Experimentally, unstrained NbAs (I41md) has a volume of 17.39 Å³/atom (diffraction). With PBE, we obtain for tetragonal NbAs in I4₁md, No. 109 (biaxial ε_∥ = +1.5%, (100) plane) a volume of 18.0 Å³/atom.
With PET-OMAD-S (machine-learned potential), we obtain for orthorhombic PbSc₂Te₄ in Pnma, No. 62 a volume of 29.5 Å³/atom.
Experiment gives LiAg (Pm-3m) a volume of 15.90 Å³/atom (diffraction). With PET-OMat-S (machine-learned potential), we obtain for CsCl-type LiAg in Pm3̄m, No. 221 a volume of 16.1 Å³/atom.
Calculations on tetragonal ordered Hf₀.₅Ti₀.₅N in P4/mmm, No. 123 with r2SCAN yield a volume of 10.6 Å³/atom.
With PET-OMat-S (machine-learned potential), we obtain for rhombohedral MoTaC₂ in R3̄m, No. 166 a volume of 10.8 Å³/atom.
With PBEsol, we obtain for trigonal CrNbW₂N₄ in P3m1, No. 156 (biaxial ε_∥ = -2%, (0001) plane) a volume of 9.4 Å³/atom.
With r2SCAN, we obtain for ThCr2Si2-type Rh₂BaAs₂ in I4/mmm, No. 139 (-1% uniaxial strain parallel to [100]) a volume of 21.3 Å³/atom.
With SevenNet-0 (machine-learned potential), we obtain for Mg2Cd2Se3Te in P3m1 a volume of 30.1 Å³/atom.